Calculated properties

With HSE06 hybrid DFT, we obtain for the Na-Au-Bi compound Na3Au3Bi2 (R-3m) a calculated band gap of 0.00 eV. With HSE06 hybrid DFT, we obtain for LiTiRhSn (F-43m) a calculated band gap of 1.62 eV. Calculations on Cl2 H1 Li1 (Pmn21) with r²SCANh yield a calculated band gap of 7.49 eV. With HSE06 hybrid DFT, we obtain for Ca3Sn12(BO3)10 (P-1) a calculated band gap of 3.51 eV. With r2SCAN meta-GGA, we obtain for the Sc-Ni-Ga compound ScNiGa3 (Pm-3m) a calculated band gap of 0.00 eV. With r²SCAN+rVV10, we obtain for the cesium aluminum chloride Cs3AlCl6 (Fm-3m) a calculated band gap of 5.45 eV. With r2SCAN meta-GGA, we obtain for the lithium strontium zirconium fluoride Li2SrZrF8 (I-4) a calculated band gap of 6.94 eV. With DD-r²SCANH with spin-orbit coupling, we obtain for tungsten(IV) sulfide (R-3m) a calculated band gap of 1.74 eV. Experimentally, WS2 (2H) has a band gap of 1.4 eV (indirect, bulk). With HSE06 hybrid DFT, we obtain for ordered Mg0.8Hg0.2O (R-3m) a calculated band gap of 2.62 eV. Calculations on Li1 O3 Rb1 Te1 (R3m) with HSE06 hybrid DFT yield a calculated band gap of 3.95 eV. With r2SCAN meta-GGA, we obtain for K3Sb2I7Br2 (C2) a calculated band gap of 1.81 eV. With HSE06 hybrid DFT, we obtain for MoO3 (Pm-3m) a calculated band gap of 0.84 eV. Experimentally, MoO3 (orthorhombic alpha-MoO3, Pnma) has a band gap of 3.2 eV. Calculations on F5 H1 Li1 P1 (P4/n) with r2SCAN meta-GGA yield a calculated band gap of 8.59 eV. Calculations on I1 N1 Si1 (Pca21) with r²SCAN+rVV10 yield a calculated band gap of 2.94 eV. With HSE06 hybrid DFT, we obtain for the sodium calcium phosphide NaCaP (Amm2) a calculated band gap of 1.94 eV. With r2SCAN meta-GGA, we obtain for trilithium niobate (Fmm2) a calculated band gap of 2.16 eV. Calculations on Li3 N1 O3 W1 (Pmn21) with HSE06 hybrid DFT yield a calculated band gap of 5.78 eV. With r²SCAN+rVV10, we obtain for the Tl-Pb-Bi compound TlPb2Bi (I4/mmm) a calculated band gap of 0.00 eV. With r²SCAN+rVV10, we obtain for copper antimony diselenide (Cmc21) a calculated band gap of 0.45 eV. When CuSbSe2 (phase not stated) is measured, the band gap is 1.1 eV (approximate). With HSE06 hybrid DFT, we obtain for the cesium thallium bismuth bromide Cs2TlBiBr6 (P4/m) a calculated band gap of 0.00 eV. Calculations on Br2 C1 Y2 (R-3m) with HSE06+D3 yield a calculated band gap of 1.56 eV. With HSE06 hybrid DFT, we obtain for NaTlS2 (I41/amd) a calculated band gap of 1.73 eV. Calculations on nitrate of potash (R3m) with DD-r²SCANH yield a calculated band gap of 8.61 eV. With HSE06 hybrid DFT, we obtain for LiZnNbO4 (P4122) a calculated band gap of 4.59 eV. With evGW0, we obtain for La3PSe3 (Pm-3m) a calculated band gap of 1.39 eV. With HSE06+D3, we obtain for Ca1 Ge2 K2 O12 Te2 (P-3) a calculated band gap of 5.22 eV. Calculations on half-Heusler MgPdSb with GGA-PBEsol yield a calculated band gap of 0.00 eV. Calculations on F1 H4 K1 Na4 (I4/m) with HSE06 hybrid DFT yield a calculated band gap of 5.02 eV. With r2SCAN meta-GGA, we obtain for the Li-Ba-Al compound Li4BaAl (Cmcm) a calculated band gap of 0.00 eV. Calculations on As1 O6 Sc3 (P-3) with GW (G₀W₀@r²SCAN) yield a calculated band gap of 5.97 eV. Calculations on sodium hydride (F-43m) with HSE06 hybrid DFT yield a calculated band gap of 4.62 eV. Calculations on BaPb2As2 (P-3m1) with r²SCAN+rVV10 yield a calculated band gap of 0.11 eV.